Formula; Space group; Case; Theory; Remark; Result; expt.
AcSBr; P4/nmm; +2.4% strain along [001], no Poisson relaxation; DFT-PBEsol; -; "energy relative to the unstrained cell 4.689 meV/atom; uniaxial stress, positive in tension 1.997 GPa"; -
TiGaSi (titanium gallium silicide); Cmcm; (001) biaxial strain, ε = +2.4%; HISS; -; "density of states within about 0.2 eV of the Fermi level 0.314 states/eV per atom; energy relative to the unstrained cell 13.79 meV/atom; mean in-plane stress, positive in tension 6.138 GPa"; -
MoGaOCl4; C2; -; DFT (LDA); -; largest spin moment on one atom 0.730 μB; -
BaGa2S2Te2; Cccm; -; r²SCAN+D3(BJ)-ATM; -; electron effective mass 0.42 electron masses; -
Cu2Te (copper telluride); P63/mmc; -; PBEsol+D3; -; calculated band gap 0.00 eV; Cu2Te (phase not stated): band gap = 1.04 eV (300 K, indirect)
half-Heusler TiPtGe; F-43m; -; DFT (LDA); -; volume 16.9 Å³ per atom; -
NaLaAuAs (sodium lanthanum gold arsenide); F-43m; -; DFT-PBEsol; -; "Poisson's ratio (Hill average) 0.321; longitudinal speed of sound in a polycrystal 3.489 km/s; transverse speed of sound in a polycrystal 1.790 km/s; elastic Debye temperature 209.2 K"; -
ordered Ti0.75Hf0.25; Amm2; constrained to the Ti3Nb lattice; DFT (r2SCAN); -; "density of states within about 0.2 eV of the Fermi level 1.095 states/eV per atom; mean Fermi velocity 2.717 10⁵ m/s; Drude plasma energy (mean over directions) 3.875 eV; resistivity times mean free path, ρλ (mean over directions) 10.79 10⁻¹⁶ Ω m²"; -
intermetallic MoMnFeAl; P4mm; (100) biaxial strain, ε = +1.2%; DFT (LDA); -; volume 12.1 Å³ per atom; -
YSH; P63/mmc; -2% biaxial strain in the (11-20) plane; DFT (r2SCAN); -; volume 14.7 Å³ per atom; -
AgCuAsO4; I-4; -; PBEsol+SOC; -; "largest spin moment on one atom 0.530 μB; largest orbital moment on one atom, in size 0.112 μB"; -
Sr4IrAu; P4/mmm; -; r²SCAN-L; doubtful: it includes the strain energy of another functional's geometry; formation energy -0.41 eV per atom; -
SiF4; I-43m; pressure: 8 GPa; HSE06+D3; -; lowest optical phonon at the zone centre (negative if imaginary) 226.8 cm⁻¹; -
intermetallic MgSc2Pd3; P4/mmm; pressure: 2.5 GPa; AM05; doubtful; density of states within about 0.2 eV of the Fermi level 0.486 states/eV per atom; -
SeOF2; P21/m; -; r²SCAN+D3(BJ); -; calculated band gap 4.39 eV; -
ordered Sc0.5In0.5WN3; Pm; -; MGGAC; -; electron effective mass 0.97 electron masses; -
InSiCN; P3m1; -; DFT-PBEsol; -; "transverse speed of sound in a polycrystal 4.203 km/s; elastic Debye temperature 598.5 K"; -
MgAu2SnSSe3; Cm; -; r²SCAN+SOC; doubtful: the gap is so narrow that the bands may be inverted; hole mass (harmonic mean over directions) 0.151 m_e; -
ScTiRuFe; F-43m; -; DFT-PBEsol; -; elastic Debye temperature 439.6 K; -
SrB2O4; Cccm; constrained to the CaB2O4 lattice; hybrid DFT (HSE06); -; calculated smallest direct gap 7.566 eV; -
MgBe7S5Se3; P3m1; -; DFT (r2SCAN); -; formation energy -1.13 eV per atom; -
intermetallic Sc6Co3IrSn2; I4mm; -; DFT-PBEsol; -; formation energy -0.56 eV per atom; -
LaNiZnSi (lanthanum nickel zinc silicide); R3m; -; DFT-PBEsol; -; "density of states within about 0.2 eV of the Fermi level 0.712 states/eV per atom; mean Fermi velocity 3.323 10⁵ m/s; shear modulus (Hill average) 41.08 GPa; Young's modulus (Hill average) 107.6 GPa; elastic constant C11 179.3 GPa; elastic constant C12 81.58 GPa"; -
Cs2AgBiBr6 double perovskite; -; pressure: 1 GPa; DFT-PBEsol; -; "hole mass (harmonic mean over directions) 0.325 m_e; shear modulus (Hill average) 11.09 GPa; Young's modulus (Hill average) 29.85 GPa; elastic constant C11 57.11 GPa; elastic constant C12 19.77 GPa"; "Cs2AgBiBr6 (Fm-3m): C11 = 44.5 GPa (by inelastic x-ray scattering, on a single crystal); Cs2AgBiBr6 (Fm-3m) at ambient pressure: Young's modulus = 22.6 GPa, C12 = 19.4 GPa (single crystal, 293 K, Brillouin light scattering)"
Mg2CdHgZn2Te6; P2; (001) biaxial strain, ε = -2.4%; PET-OMat-S (machine-learned potential); -; lowest optical phonon at the zone centre (negative if imaginary) 13.76 cm⁻¹; -
ordered CaHgSi0.5Ge0.5; P-6m2; -; DFT (r2SCAN); -; bulk modulus 53 GPa; -
TaCo3; Pmmn; -; MACE-MPA-0 (machine-learned potential); -; lowest optical phonon at the zone centre (negative if imaginary) 72.85 cm⁻¹; -
ordered Sn0.5Ge0.5Se2; C2/m; (100) biaxial strain, ε = -0.75%; r²SCAN+D3(BJ); -; "lattice constant a 13.93 Å; lattice constant b 3.689 Å; lattice constant c 6.394 Å; density 5.755 g/cm³; mean distance to the nearest neighbour 2.588 Å; shortest distance from Se to its first shell of neighbours 2.558 Å"; -
ZrSi3C4; P-4m2; -; DFT-PBEsol; -; electron effective mass 0.49 electron masses; -
ordered ScIn0.5Ga0.5O3; P-3m1; -2% uniaxial strain parallel to [0001]; MACE-MPA-0 (machine-learned potential); without LO-TO splitting; highest zone-center phonon 594 cm⁻¹; -
intermetallic Hf2MnFeRu4; I4/mmm; -; PET-OMat-S (machine-learned potential); without LO-TO splitting; highest zone-center phonon 233 cm⁻¹; -
GeSeSO8; Cm; -; r²SCAN+D3(BJ); -; volume 13.2 Å³ per atom; -